1. AuIn2Pd2 [P3m1]: PET-OMat-S (machine-learned potential) (remark: without LO-TO splitting) highest zone-center phonon frequency 189 cm⁻¹
2. S6SnTiV, two-dimensional crystal, ε_biax = +1% in plane: PBEsol calculated band gap 0.00 eV
3. AlIn3N4 [Cm], -1.5% biaxial strain in the (010) plane: LDA energy relative to the unstrained cell 5.475 meV/atom, mean in-plane stress, positive in tension -4.066 GPa
4. Cd3SSeTe [P3m1]: PBEsol bulk modulus 50 GPa
5. HfZrN2I2, sheet: PET-OMat-S (machine-learned potential) (remark: without LO-TO splitting) highest zone-center phonon frequency 639 cm⁻¹
6. Ge4SSe3 [Pm], uniaxial strain ε = +1% along [001]: GW (G0W0@PBE) calculated smallest direct gap 1.285 eV
7. CaCoNiP2 [I-4m2], uniaxial strain ε = +3.6% along [001]: PBEsol mean transverse strain -0.810 %
8. HfGeO4 [R-3m], on the lattice of HfZrO4: r²SCAN hole mass (harmonic mean over directions) 0.998 m_e
9. LaYO3 (lanthanum yttriate) [P3m1], under biaxial strain of +2% in the (0001) plane: PBEsol strain normal to the (0001) plane -2.391 %
10. AgLi2 [R3m]: PW91 formation energy -0.11 eV per atom
11. ZnS (zinc(II) sulfide) [P63mc]: Stillinger-Weber (force field) volume 19.8 Å³ per atom [expt.: volume = 19.78 Å³/atom (16-layer polytype, diffraction)]
12. GeSc2SeTe3 [Imm2], +3% biaxial strain in the (100) plane: HSE06 calculated smallest direct gap 1.238 eV